Calculated properties

NaPa2TaO8 [I-42m] by r2SCAN+rVV10 => lowest optical phonon frequency at Γ 12 cm⁻¹, wavenumber of the highest vibrational mode at the Brillouin zone center with TO–LO splitting 768 cm⁻¹
ThAu2Al2 [I4/mmm] by PBEsol, quasi-harmonic to first order => average linear thermal expansion coefficient at 300 K (PBEsol) 10.0 ppm/°C, average αL (PBEsol, 300–1000 K) 10.4 ppm/°C, average Grüneisen parameter at 300 K (PBEsol) 1.92, thermal pressure coefficient αK_T at 300 K (PBEsol) 3.77 MPa/K
pyrite-type PtBi2 [Pa-3] by r2SCAN+rVV10 => atomic volume 25.4 Å^3/atom [measured: volume = 25.08 Å³/atom (diffraction)]
Ba2Tl3Ga [P2/m] by r2SCAN meta-GGA => atomic volume 32.3 Å^3/atom
Sc2ZrIn [P4/mmm] by r2SCAN meta-GGA => magnetization M 0.59 Bohr magnetons per atom
Sc8B2C3 [R-3m] by r2SCAN meta-GGA => maximum on-site magnetic moment 0.07 Bohr magnetons, μ0M 0.01 T, magnitude of the spin polarization at the Fermi level 6 %, magnetic energy difference ΔE = E_other − EFM (lowest-energy other order) 7 meV per magnetic atom
Li2TiNb3N6 [Pmm2] by r2SCAN meta-GGA => E_f -1.34 eV atom⁻¹
BaMg2PdH8 [P-3m1] by r2SCAN+rVV10, for the best-conducting or the mean polarisation => ħω_p of the lowest plasmon (most conductive polarisation or polarisation average) 2.24 eV
K2CuVS4 [Fddd] by r2SCAN meta-GGA => atomic volume 24.9 Å^3/atom
Ni2BeSi2 [P-3m1] by r2SCAN meta-GGA => minimum plasma frequency over all directions 5.22 eV, highest Drude plasma frequency along any direction 5.38 eV, rms Fermi velocity 7.46 10⁵ m/s, electron mean free path–resistivity product λρ_0 13.5 10⁻¹⁶ Ω m², product of bulk resistivity and mean free path along the most favourable axis 12.5 10⁻¹⁶ Ω m², ρλ figure of merit along the least favorable axis 14.1 10⁻¹⁶ Ω m²
Pb2ZnTeO6 [R3] by r2SCAN meta-GGA => E_f -1.30 eV atom⁻¹
Tc2BH [P63/mmc] by anisotropic Eliashberg theory in r2SCAN => Tc within anisotropic Migdal-Eliashberg theory at the r2SCAN level 0.0 K
RbPbBr3 [P4/mbm] by r2SCAN+rVV10 => ρ_calc 4.63 g/cm3, decomposition energy (negative if stable) 41 meV atom⁻¹, atomisation energy per atom 3.09 eV atom⁻¹
Y3Os8B6 [Fmmm] by r2SCAN meta-GGA => ρ_calc 13.35 g/cm3, decomposition energy (negative if stable) 60 meV atom⁻¹, atomisation energy per atom 7.15 eV atom⁻¹, DOS(EF) 0.63 per eV per atom
Nb2GeAs [P-6m2] by r2SCAN meta-GGA => ρ_calc 7.93 g/cm3, atomisation energy per atom 5.37 eV atom⁻¹, DOS(EF) 0.81 per eV per atom
K2NbO3(OH) [P21] by r2SCAN meta-GGA => atomic volume 13.3 Å^3/atom